DFT results

At the r2SCAN+D3(BJ) level, Se [Pmma] (+3% biaxial strain in the (001) plane) shows a longest Se–X distance (X = first-shell neighbor) of 2.781 Å and an ε<sub>⊥</sub> (normal to the (001) plane) of -3.820 %.

At the MACE-MPA-0 (machine-learned potential) level, Sn [R-3] (remark: doubtful: this method may have relaxed the cell to another structure than the given one) shows an atomic volume of 32.7 Å³ per atom. Measurements on Sn (I41/amd) find a volume of 27.05 Å³/atom (diffraction).

According to GFN1-xTB (tight binding), W2SSe3 [C2/m] (+3% biaxial strain in the (100) plane, other dimensions held) has an E<sub>strain</sub> of 20.82 meV/atom and a mean in-plane stress σ<sub>∥</sub> (positive = tensile) of 5.718 GPa.

According to r2SCAN, TiWSi<sub>2</sub> [Pmm2] has a mass density of 8.210 g/cm^3, an average nearest-neighbour interatomic distance of 2.606 Å, a unit-cell edge length a of 3.078 Å, a lattice constant b of 4.013 Å, a c-axis length of 4.714 Å and a mean bond length between the W site and its 12 nearest neighbours of 2.755 Å.

According to LDA, Cu3NbSe2S2 [Cmm2] has a reciprocal of the direction-averaged inverse hole effective mass of 0.635 mₑ.

At the vdW-DF-C09 level, Mn3CuAu2Sn2 [Amm2] (+2% uniaxial strain along [100]) shows a DOS near E<sub>F</sub> (about ±0.2 eV) of 0.748 states/eV per atom, a spin polarisation near the Fermi level of -32.59 %, a largest on-site spin moment of 3.222 Bohr magnetons, an E<sub>strain</sub> of 2.902 meV/atom and a longitudinal stress in uniaxial tension (+) or compression (−) of 2.138 GPa.

At the MS2 level, Nb2W2S7Se [P3m1] (-1.5% uniaxial strain along [1-100]) (remark: doubtful) shows a DOS near E<sub>F</sub> (about ±0.4 eV) of 0.350 states/eV per atom.

At the PET-OMat-S (machine-learned potential) level, an atomically thin sheet of GaS (+2.4% biaxial strain in its plane) (remark: without LO-TO splitting) shows a highest-frequency Γ mode without LO–TO splitting of 328 cm-1.